As1 I1 Mg1 Zn1 in R-3m was studied in LDA (remark: doubtful: it includes the strain energy of another functional's geometry), where its formation energy from the elements equals -0.72 eV per atom.

the Ca-Pd-Ag-Ga compound CaPdAgGa in R3m (lattice fixed to that of CaPdCuGa) was studied in WC, where its D(E) averaged from about 0.2 eV below to about 0.2 eV above E$_F$ equals 0.476 states/eV per atom and its mean magnitude of the group velocity on the Fermi surface equals 7.131 10⁵ m/s.

the Mg-Cu-Pd compound MgCuPd$_2$ in P4/mmm was studied in HSE06 (remark: without LO-TO splitting), where its highest optical phonon frequency at Γ equals 277 1/cm.

TiTeSe2S2 in P-1 (+3.6% biaxial strain in the (100) plane, other dimensions held) was studied in r2SCAN+D3(BJ), where its ⟨d$_{NN}$⟩ equals 2.542 Å, its shortest S–neighbor distance in the first coordination shell equals 2.454 Å and its maximum distance from S to its first-shell neighbors equals 2.665 Å.

the Ti-Ni-Ga compound TiNiGa in P-62m (-1% biaxial strain parallel to (10-10)) was studied in r2SCAN (remark: without LO-TO splitting), where its highest optical phonon frequency at Γ equals 278 1/cm.

H4 K4 S3 Te1 in P1 was studied in r2SCAN, where its ε$_∞$ (isotropic average) equals 3.436 and its zero-frequency electronic refractive index (directional average) equals 1.854.

Within r2SCAN, Ga5Al3Sb4As4 in Amm2 is found to have a CBM effective mass of 0.07 m_e.

Experimentally, unstrained TaTe4 (P4/mcc) has a band gap of 0 eV (metallic, no gap). tantalum tetratelluride in P4/mcc (+3.38% shear deformation between [110] and [001]) was studied in HSE06, where its computed band gap equals 0.00 eV.

Within PBEsol, the Pt-Pd compound PtPd$_5$ in Cmmm is found to have a Debye characteristic temperature from elastic data of 280.1 K.

the Pt-Ir-Cu compound PtIr$_2$Cu in P4/mmm was studied in PET-OMat-S (machine-learned potential), where its mean atomic volume equals 14.2 Å³/atom.

Within r2SCAN, SrAl2Se4 in I422 (remark: doubtful) is found to have a hole eff. mass (directional harmonic avg.) of 1.215 m_e.

Experiment gives Cu2 S3 Si1 (phase not stated) a band gap of 2.56 eV. Within HSE06, Cu2 S3 Si1 in Cmc2$_1$ is found to have a computed band gap of 2.33 eV.

Within HSE06, the Pt-Cd-Ag compound Pt$_6$CdAg$_3$ in Pm (+1.5% biaxial strain parallel to (010)) is found to have a computed band gap of 0.00 eV.

Measurements on Ga0.25Al0.75N (alloy, wurtzite, P63mc) find a band gap of 5.25 eV (film, 300 K, deep-UV photoluminescence). ordered Ga$_{0.25}$Al$_{0.75}$N in Cm (-1% biaxial strain parallel to (001)) was studied in HSE06, where its computed minimum direct band gap equals 5.011 eV.

indium gallium aluminum nitride (In$_2$GaAl$_2$N$_5$) in Imm2 was studied in PET-MAD-S 1.6+D3(BJ) (machine-learned potential), where its bulk modulus B$_0$ equals 181 GPa.

Within TPSS, cesium chloride (CsCl$_2$) in I4/mmm ([100] axis strained uniaxially by -1.5%) is found to have a computed minimum direct band gap of 2.582 eV.